In experiments on unstrained Sn (α, Fd-3m), the band gap is 0.0 eV (0 K). Calculations on alpha-Sn (ε$_{biax}$ = +1.2% in the (001) plane) with HSE06 (remark: doubtful) yield a computed minimum direct energy gap of 0.209 eV.

With PET-MAD-S 1.6 (machine-learned potential), we obtain for ordered Mg$_{0.75}$Zn$_{0.25}$O (Cmmm, orthorhombic) (under biaxial strain of +2% in the (001) plane, other dimensions fixed) an energy relative to the unstrained structure of 8.986 meV/atom and a mean in-plane stress (negative in compression) of 7.367 GPa.

With SevenNet-0 (machine-learned potential), we obtain for AuPt$_{5}$ (P4/mmm, tetragonal) (under biaxial strain of +2.4% in the (001) plane, other dimensions fixed) (remark: without LO-TO splitting) a maximum zone-center phonon frequency (no LO-TO splitting) of 106 cm⁻¹.

In experiments on CaP2O6 (Cc), the volume is 13.07 Å³/atom (296 K, diffraction). With PET-MAD-S 1.6 (machine-learned potential), we obtain for CaP2O6 (C2/m) a volume of 13.4 A^3/atom.

Calculations on InZr2Ti (P4/mmm) with PBEsol+SOC yield a N(E) within ~0.2 eV of E$_{F}$ of 0.973 states/eV per atom and an average electron speed at the Fermi level of 2.816 10⁵ m/s.

With WC, we obtain for LaHf2Al4 (I4/mmm) (on the lattice of LaNb2Al4) a N(E) within ~0.2 eV of E$_{F}$ of 0.886 states/eV per atom.

With PBEsol, we obtain for CaCuIn2 (Cmcm) (remark: without LO-TO splitting) a maximum zone-center phonon frequency (no LO-TO splitting) of 188 cm⁻¹.

With HSE06, we obtain for ordered HgSe$_{0.75}$Te$_{0.25}$ (P3m1, trigonal) (in the unit cell of Cd$_{4}$Se$_{3}$Te) a computed band gap of 0.00 eV.